Computed values

We ran MACE-MPA-0 (machine-learned potential) on a neutral Sc interstitial in ScAg8 (I4/mmm) (27-atom cell, Ag-rich) and found that its formation energy is 4.28 eV.
When the (1 1 0) facet of Au4Ag4Sn (I4/mmm) (thickness t = 12.6 Å) is calculated with DFT (PBEsol) (remark: doubtful), the average DOS within approximately ±0.2 eV of the Fermi level is 0.264 states/eV per atom.
When ordered ZnSe0.25S0.5Te0.25 (I-4) is calculated with DFT (PBEsol), the m_h* (harmonic average over directions) is 0.308 m_e, the Voigt–Reuss–Hill shear modulus is 30.11 GPa, the Hill-averaged Young's modulus is 78.63 GPa, the maximum zone-centre phonon frequency ω_max of the modelled cell is 308.6 cm⁻¹, the formation energy referenced to the I-42m phases of Zn4Se3Te and Zn4S3Te is -1.640 meV per atom and the VRH Poisson's ratio is 0.306.
We ran HSE06 hybrid DFT on a thin film exposing the (100) face of YbCu2Si2 (with a thickness of about 8 Å) and found that its average DOS within approximately ±0.2 eV of the Fermi level is 0.289 states/eV per atom.
We ran r2SCAN meta-GGA on CsHg2InTe4 (I222) and found that its a-axis lattice constant is 7.376 Å, its lattice parameter b is 9.238 Å and its unit cell dimension c is 9.838 Å.
Experimentally, CsUO3Cl (P21/m) has a volume of 22.59 Å³/atom (296 K, diffraction). We ran MACE-MPA-0 (machine-learned potential) on CsUO3Cl (P21/m) and found that its atomic volume is 23.8 A^3/atom.
When a neutral O vacancy (next to 1 Fe) in Ba3FeO4 (R-3c) (32-atom cell) is calculated with DFT (PBEsol) (remark: doubtful), the computed largest gap near E_F is 0.653 eV.
When a neutral Sn-on-Au antisite defect (next to 3 Bi, 2 Cu and 3 Sn) in Au2Cu2Sn3Bi (P3m1) (32-atom cell, μ_i = μ_i(pure element)) is calculated with DFT (PBEsol), the formation energy is 0.84 eV.
We ran BEEF-vdW on Cd5ZnS2Te4 (P1) and found that its computed largest gap near E_F is 0.553 eV and its computed gap between the highest occupied and lowest unoccupied levels is 0.553 eV.
We ran r²SCAN+SOC on a neutral Pt vacancy in Pt2Pd (I4/mmm) (supercell of 27 atoms) and found that its average DOS within approximately ±0.4 eV of the Fermi level is 1.370 states/eV per atom.
We ran HSE06 hybrid DFT on Ge at the Al position (next to 6 Al, 1 Cu, 1 Pt and 4 W) in W4PtCuAl10 (Fmmm) (substituted fraction x = 1/20) and found that its average DOS within approximately ±0.4 eV of the Fermi level is 0.153 states/eV per atom.
We ran r2SCAN meta-GGA on Al at the Mn position in β-MnO2 (substituted fraction x = 1/8) and found that its a-axis lattice constant is 4.377 Å, its unit cell dimension c is 2.854 Å, its doped-site bond distance d_avg, averaged over the 6 nearest neighbours is 1.881 Å and its relative variation of the volume per atom is -0.547 %.
We ran optB88-vdW on the (1 1 0) facet of Cs2RbAsF6 (Fm-3m) (thickness t = 6.6 Å) and found that its computed bandgap is 3.84 eV.
We ran PET-MAD-S 1.6 (machine-learned potential) on neutral Xe at an interstitial site in Ca2IrAgC (P4/mmm) (30-atom cell, μ_i = μ_i(pure element)) and found that its formation energy is 4.60 eV.
We ran r2SCAN meta-GGA on the (0 0 1) facet of Rh2B (Pnnm) (thickness t = 4.7 Å) and found that its ⟨d_NN⟩ is 2.062 Å, its separation of the film's two opposite outermost atomic planes is 3.103 Å and its shortest interatomic distance is 2.045 Å.
When Zr substituting for Nb in Nb3S4 (P63/m) (1 in 12) is calculated with optB88-vdW, the average DOS within approximately ±0.4 eV of the Fermi level is 0.378 states/eV per atom.
When the (0 0 1) facet of Cs2PuO2Cl4 (C2/m) (thickness t = 17.7 Å) is calculated with vdW-DF2 (remark: doubtful: it includes the strain energy of another functional's geometry), the surface energy γ is 0.14 J/m2.
When Al substituting for Ge in Cs2GeF2Cl4 (I4/mmm) (1 in 4) is calculated with DD-PBE0 (remark: doubtful: the k-mesh, or the interpolation on it, may be too coarse), the computed largest gap near E_F is 4.845 eV.
When a neutral Nb vacancy (site 3 of 3) in Nb3WV2C6 (Pm) (supercell of 24 atoms) is calculated with DFT (PBEsol), the average DOS within approximately ±0.4 eV of the Fermi level is 0.387 states/eV per atom.
We ran MACE-MPA-0 (machine-learned potential) on La2Co2O5 (C2/c) and found that its bulk modulus B_0 is 107 GPa.
We ran DFT (PBEsol) on the (1 0 0) facet of WTaAs3 (C2/m) (thickness t = 16.6 Å) and found that its work function φ is 4.97 eV.
We ran HSE06 hybrid DFT on Cr2Co2NiPt3 (Fmmm) (remark: doubtful: the cell isn't fully relaxed) and found that its ΔE_f is -0.31 eV/atom.
We ran OFR2 on Zr4CuNi (I422) and found that its computed bandgap is 0.00 eV.
We ran HSE06 hybrid DFT on a thin film exposing the (001) face of YCoAl2 (≈14 Å thick, Al → Ge substitution at the outermost Al sites) and found that its work function φ is 4.28 eV.